Computed values

Experimentally, LaGaO3 (Pnma) has a band gap of 4.4 eV. Calculations on orthorhombic LaGaO3 in Pnma, no. 62 with DFT (PBEsol) yield a theoretical min. direct gap of 3.800 eV.
In the lab, LuPO4 (I41/amd) shows an optical gap of 8.6 eV (host exciton creation energy). With PBE+D3, we obtain for zircon-type LuPO4 in I41/amd a theoretical min. direct gap of 6.008 eV.
Measurements on BN (hexagonal (layered), P63/mmc) find a smallest direct gap of 6.42 eV (film, 300 K, photocurrent excitation spectroscopy). With rev-vdW-DF2, we obtain for a two-dimensional structure of BN in Fmm2, no. 42 (1-layer) a theoretical min. direct gap of 4.723 eV.
With PBE0, we obtain for InScZnO4 in R3m, no. 160 a theoretical min. direct gap of 4.239 eV.
With revPBE+D3(BJ), we obtain for a (10-10)-oriented surface of Mg4PBr5 in P-62m, no. 189 (6.8 Å thick film) a theoretical min. direct gap of 2.980 eV.
When CuCl (F-43m) is measured, the band gap is 3.4 eV. With hybrid DFT (HSE06), we obtain for wurtzite CuCl a theoretical min. direct gap of 2.474 eV.
In the lab, bulk CdSe (α, P63mc) shows a band gap of 1.74 eV (298 K). Calculations on the (10-10) surface of wurtzite CdSe in P63mc (11.2 Å film) with optB88-vdW yield a theoretical min. direct gap of 1.094 eV.
Calculations on a two-dimensional structure of ordered MoS0.5Se1.5 in Pmn2_1, no. 31 (1-layer) with HSEsol yield a theoretical min. direct gap of 1.974 eV.
Calculations on a two-dimensional structure of PbSnO2 in Imma, no. 74 (1-layer) with PBE0@PBE yield a theoretical min. direct gap of 4.233 eV.
Calculations on a two-dimensional structure of In3Ga3S2Se4 in Cm, no. 8 (1-layer) with HSE06@PBE yield a theoretical min. direct gap of 2.587 eV.
With hybrid DFT (HSE06), we obtain for the (100) surface of Al5PAs4 in I-4m2 (8.0 Å film) a theoretical min. direct gap of 2.327 eV.
With DFT (r2SCAN), we obtain for a (100)-oriented surface of SnSi2Ge3 in Pmn2_1, no. 31 (hydrogen-terminated film, 8.1 Å thick) a theoretical min. direct gap of 1.394 eV.